Formula; Space group; Case; Functional; Remark; Result; experiment
MnMgOSe; Pm; on the lattice of MgMnOS; PBE; -; net magnetic moment 0.0 μB per atom; -
ZnSr2TeO6; C2/m; +1.5% biaxial strain in the (001) plane; PBE+D3; doubtful; hole mass (harmonic mean over directions) 1.894 m_e; -
Fe8PtNi3; P-3m1; +1.5% uniaxial strain along [0001], other dimensions held; PBEsol; -; "mean distance to the nearest neighbour 2.511 Å; shortest distance from Fe to its first shell of neighbours 2.500 Å; longest distance from Fe to its first shell of neighbours 2.704 Å"; -
RbCrTi3O8; Cm; -; PBE+U; -; volume 12 Å³ per atom; -
Nb2WMoS8 (niobium tungsten molybdenum sulfide); Cm; -1.2% biaxial strain in the (100) plane; GFN1-xTB (tight binding); -; density of states within about 0.4 eV of the Fermi level 0.637 states/eV per atom; -
ZrSi2O6; C2; +1.2% uniaxial strain along [010]; PBEsol; -; "energy relative to the unstrained cell 0.167 meV/atom; uniaxial stress, positive in tension 0.534 GPa"; -
ZrW4C5 (zirconium tungsten carbide); P-6m2; on the lattice of NbW4C5; PBEsol; -; calculated band gap 0.0 eV; -
SrTiN2; P4/nmm; at 10 GPa; PBEsol; -; volume 13 Å³ per atom; -
Hf4La2LiNaO12; P1; -; PBEsol+U; doubtful; mean electron effective mass 0.79 electron masses; -
ZrGeSi2O8; C2; -; rigid-ion Morse (force field); -; lowest optical phonon at the zone centre (negative if imaginary) 74.51 cm⁻¹; -
wurtzite gallium(III) arsenide; P63mc; -; PBE0@PBE; -; calculated smallest direct gap 1.482 eV; GaAs (sphalerite, F-43m): band gap = 1.43 eV (at Γ)
PbVO3; P4mm; spins alternating (110) planes; HSE06; -; calculated band gap 2.9 eV; -
Fe-Co-Pd compound Fe2Co3Pd3; Pmmm; -; PBE; -; volume 13 Å³ per atom; -
Al3V3N8 (aluminum vanadium nitride); P-6; -; MACE-MPA-0 (machine-learned potential); without LO-TO splitting; highest zone-center phonon frequency 791 cm⁻¹; -
hafnium trisulfide; P21/m; -2% uniaxial strain along [001]; PBE+D3(BJ); -; "longest distance from Hf to its first shell of neighbours 2.678 Å; mean transverse strain 0.275 %"; -
gallium(III) phosphide; -; -; SevenNet-l3i5 (machine-learned potential); -; "shear modulus (Hill average) 38.34 GPa; Young's modulus (Hill average) 97.82 GPa; elastic constant C11 108.0 GPa; elastic constant C12 54.98 GPa; elastic constant C44 49.13 GPa; Poisson's ratio (Hill average) 0.276"; shear modulus = 55.3 GPa (isotropic average of measured elastic constants), Young's modulus = 140 GPa, C11 = 141 GPa, C12 = 62.03 GPa (zinc blende, 300 K), C44 = 70 GPa, Poisson's ratio = 0.31 (single crystal)